Calculated properties

According to HSE06, Cs2AuP [Cmcm] has an atomic volume of 35.7 Å³ per atom.

According to PBEsol, CuNiZn2Ge [P2/m] has an atomic volume of 13.7 Å³ per atom.

According to r²SCAN, Ru4CuAl5 [P4/mmm] has an atomic volume of 13.2 Å³ per atom.

At the PET-OMat-S (machine-learned potential) level, Sc4Co2Au [R-3m] shows an atomic volume of 18.3 Å³ per atom.

According to PBEsol, ScAgSn [P-6m2] has an atomic volume of 20.3 Å³ per atom. Experiment gives ScAgSn (P-62m) a volume of 20.94 Å³/atom (293 K, diffraction).

According to MACE-MPA-0 (machine-learned potential), TiO2 [C2/c] has an atomic volume of 20.3 Å³ per atom. Experimentally, TiO2 (P42/mnm) has a volume of 10.41 Å³/atom (diffraction).

At the r2SCAN+SOC level, Pt3Sn4 [C2/m] shows an atomic volume of 20.8 Å³ per atom.

At the HSE06 level, scheelite-type SrMoO4 [I41/a] shows an atomic volume of 14.8 Å³ per atom. In the lab, SrMoO4 (I41/a) shows a volume of 14.64 Å³/atom (298 K, diffraction).

At the PET-OMat-S (machine-learned potential) level, Hf2Fe2IrRhAl2 [P-4m2] shows an atomic volume of 14.6 Å³ per atom.

At the PBEsol level, HfTiSi2O8 [Immm] shows an atomic volume of 9.6 Å³ per atom.

At the PBEsol level, HfSb2 [P4/nmm] shows an atomic volume of 23.5 Å³ per atom. Experiment gives HfSb2 (Pnnm) a volume of 24.00 Å³/atom (diffraction).

At the PBEsol level, SrRh2O6 [P-31m] (remark: doubtful) shows an atomic volume of 13.4 Å³ per atom.